First-principles data

| Compound | Symmetry | System | Method | Remark | Result | experiment |
|---|---|---|---|---|---|---|
| C10H10Au2Cl2N2S2 | P-1 | - | HSE06+D3 | - | computed VBM–CBM gap 3.1 eV | - |
| Ga6NP4As | P3m1 | under 10 GPa pressure | optPBE-vdW | - | mean atomic volume 18 Å³/atom | - |
| AlB5N3As3 | Amm2 | - | OFR2 | doubtful: it includes the strain energy of another functional's geometry | heat of formation 0.1 eV atom⁻¹ | - |
| MgAg2ZrSe4 | I-4 | (001)-plane biaxial strain: +1.2% | rMS-RPBEl | - | mh* (harmonic average over directions) 1.130 m₀ | - |
| ZrTiPd2Si4 | Pm | - | WC | - | electronic density of states near the Fermi level (within about 0.2 eV) 0.413 states/eV per atom | - |
| PdNiIn4 | P4/mmm | - | HSE06 | - | electronic density of states near the Fermi level (within about 0.2 eV) 0.310 states/eV per atom | - |
| HfNi2Si2 | I4/mmm | +0.75% uniaxial strain along [100] | r²SCAN | - | lattice constant c 9.576 Å; mass per unit volume 8.759 g/cm^3; avg. NN distance rNN 2.371 Å; d_min(Hf–first shell) 2.879 Å; longest Hf–neighbour distance in the first coordination sphere 3.049 Å; average transverse strain -0.231 % | - |
| Sr2YScAg4Zn4 | C2/m | +2.25% shear strain between [001] and [010] | HSE06 | - | computed VBM–CBM gap 0.0 eV | - |
| AlPSSe3 | P1 | - | SCAN | - | computed direct band gap 2.158 eV | - |
| YSc2AlN4 | C2/m | - | r²SCAN | - | mean atomic volume 12 Å³/atom | - |
| argyrodite-type Li6PS5Cl | - | - | sX-LDA | - | computed direct band gap 2.979 eV | band gap = 3.88 eV (powder, UV-vis diffuse reflectance) |
| C4H12Br4FeAs | F-43m | +4.5% shear, axes [001] and [110] | HSE06+D3 | - | computed VBM–CBM gap 3.2 eV | - |
| epsilon-dititanium nitride | - | -3% axial strain in the [001] direction | r2SCAN+D3(BJ) | - | mean atomic volume 12 Å³/atom | unstrained Ti2N (P42/mnm): volume = 12.37 Å³/atom (diffraction) |
| LuYO4 | Cm | - | r²SCAN | - | mean atomic volume 13 Å³/atom | - |
| TlOBr | Pmmn | - | PET-OMAD-S+D3(BJ) (machine-learned potential) | - | G_Hill 16.93 GPa; VRH-averaged elastic modulus E 44.14 GPa; Poisson's ratio νH in the Hill approximation 0.303 | - |
| TiTaRu3Al3 | Pmm2 | - | PBEsol | - | mean atomic volume 15 Å³/atom | - |